Calculated properties

ordered In0.5Ga0.25Al0.25N (space group Cm), +1.5% uniaxial strain parallel to [100] by DFT (PBE) => hole mass (harmonic mean over directions) 0.269 m_e, energy relative to the unstrained cell 1.800 meV/atom, uniaxial stress, positive in tension 2.943 GPa
NbPBr (space group P-6m2), -1.5% biaxial strain in the (0001) plane by PBE+D3(BJ) => volume 19 Å³ per atom
TiO2 (space group R32) by SevenNet-l3i5+D3(BJ) (machine-learned potential) => volume 23 Å³ per atom [expt.: TiO2 (P42/mnm): volume = 10.40 Å³/atom (diffraction)]
InSbSeTe2, sheet by PET-OMAD-S (machine-learned potential) => energy of formation -0.2 eV per atom
In2Ge2O5 (space group P-3m1) by DFT (PBE) (remark: doubtful: the gap is so narrow that the bands may be inverted) => hole mass (harmonic mean over directions) 1.214 m_e
SnSi5 (space group P-3m1) by DFT (PBEsol) => density 3.244 g/cm³, mean distance to the nearest neighbour 2.391 Å, lattice constant a 3.946 Å, lattice constant c 19.67 Å, mean distance from the Sn site to its 4 nearest neighbours 2.530 Å
CdI2-type MgBr2 (space group P-3m1), -0.5% biaxial strain in the (0001) plane by WC => calculated smallest direct gap 4.325 eV [expt.: unstrained MgBr2 (P-3m1): band gap = 8.2 eV]
MnFe4Pd2Ni3 (space group P4mm) by DFT (PBEsol) => net moment 1.7 μB per atom
Na3BiO4 (space group Cmmm), (001) plane strained biaxially by -0.8% by PET-OMat-S (machine-learned potential) => volume 13 Å³ per atom [expt.: unstrained Na3BiO4 (P2/c): volume = 13.08 Å³/atom (diffraction)]
Pb4C3Ge (space group P-4m2) by PET-OMAD-S (machine-learned potential) => elastic constant C44 39.08 GPa
A-type Y2O3 (space group P-3m1) by PBE+D3(BJ)-ATM => lowest optical phonon at the zone centre (negative if imaginary) 136.7 cm⁻¹, mean electronic relative permittivity 4.433, long-wavelength refractive index (mean over directions) 2.106, birefringence (extraordinary less ordinary index) -0.047 [expt.: Y2O3 (Ia-3): electronic permittivity = 3.7 (from n squared); Y2O3 (bixbyite, Ia-3): refractive index = 1.91 (at 589 nm)]
Ni2Cu3 (space group R-3m), +3% axial strain along [0001] at fixed cross-section by DFT (PBEsol) (remark: doubtful) => net moment 0.1 μB per atom
Ba3P4 (space group Fdd2) by DFT (r2SCAN) => volume 30 Å³ per atom [expt.: volume = 29.74 Å³/atom (diffraction)]
MoTe2, free-standing 2D crystal, ε = +4.8% along the shortest lattice translation, zero transverse strain by DFT (PBE) => calculated smallest direct gap 0.837 eV
Al3P2As (space group Imm2), -1.5% uniaxial strain parallel to [001] by DFT (r2SCAN) => calculated smallest direct gap 1.919 eV
alpha-LiAlO2 (space group R-3m), +1% biaxial strain in (0001), no Poisson relaxation by WC => energy relative to the unstrained cell 2.428 meV/atom, mean in-plane stress, positive in tension 4.599 GPa
HfPtS2Se2, free-standing 2D crystal by hybrid DFT (HSE06) => ionization potential 5.9 eV
Sn2Ge3 (space group Cm), +1.5% biaxial strain in the (001) plane by DFT (r2SCAN) => density of states within about 0.2 eV of the Fermi level 0.030 states/eV per atom, energy relative to the unstrained cell 3.945 meV/atom, mean in-plane stress, positive in tension 1.620 GPa
ZrW2 (space group Fd-3m), +2.25% biaxial strain in the (001) plane by DFT (r2SCAN) => density of states within about 0.2 eV of the Fermi level 0.430 states/eV per atom, energy relative to the unstrained cell 17.32 meV/atom, mean in-plane stress, positive in tension 6.584 GPa
ordered W0.6Mo0.4 (space group C2/m), (010) plane strained biaxially by +1% by DFT (PBE) => longest distance from Mo to its first shell of neighbours 2.780 Å, strain normal to the (010) plane -0.866 %
As2Se3, free-standing 2D crystal, uniaxial ε = +1.6% along the shortest lattice translation by DFT (PBEsol) => lattice constant a 4.216 Å, lattice constant b 11.96 Å, mean distance to the nearest neighbour 2.395 Å, height between the outermost atoms 2.917 Å, shortest distance from As to its first shell of neighbours 2.380 Å, longest distance from As to its first shell of neighbours 2.455 Å
FePtNi (space group Imm2) by DFT (PBE) => energy of formation -0.2 eV per atom
HfNb2CN2 (space group Imm2), +2.4% uniaxial strain parallel to [010] by PET-MAD-S 1.6 (machine-learned potential) => volume 12 Å³ per atom
Ba2VNbO6 (space group P4/mmm) by DFT (PBE) (remark: doubtful) => largest spin moment on one atom 1.337 μB